First-principles data

crystal  space group  theory  remark  formation energy [eV per atom]  observed
W3C2  Cmcm  GGA-PBEsol  -  0.0  -
PbNb₃O₆  P6₃22, #182  r²SCAN  -  -2.4  -
Li2PbF6  P-31m  HSE  doubtful: it includes the strain energy of another functional's geometry  -2.5  -
Au₅SbS₄  P1̄, #2  GGA-PBEsol  -  0.0  -
cobalt disilicide (CoSi₂)  P6/mmm, #191  OFR2  -  0.4  CoSi2 (Fm-3m): formation enthalpy = -98.7 kJ/mol (powder, 298 K, Knudsen effusion mass spectrometry)
CuSrSe₂  P4/mmm, #123  r²SCAN  -  -1.1  -
Al₆ScBN₈  P3m1, #156  PET-OMat-S (machine-learned potential)  -  -1.3  -
CdBa₂N₂  I4/mmm, #139  rSCAN  doubtful: it includes the strain energy of another functional's geometry  -0.4  -
Al₅CsS₈  C2/m, #12  r²SCAN  -  -1.3  -
delta-AuSn  -  OFR2  -  -0.2  formation enthalpy = -30.5 kJ/mol (at 273 K, by metal solution calorimetry)
Pb₂Pt₅Sc  I4/mmm, #139  GGA-PBEsol  -  -0.5  -
RhTa  P4/nmm, #129  vdW-DF3-opt1  -  -0.4  -
AuZrP2  P4/nmm  MACE-MPA-0 (machine-learned potential)  -  -0.6  -
TiCrN  P4/nmm  SCAN  doubtful: it includes the strain energy of another functional's geometry  -1.3  -
ZnHgMg₂S₄  Cm, #8  GGA-PBEsol  -  -0.9  -
In₃AlY₄O₁₂  P1̄, #2  MACE-MPA-0 (machine-learned potential)  -  -2.8  -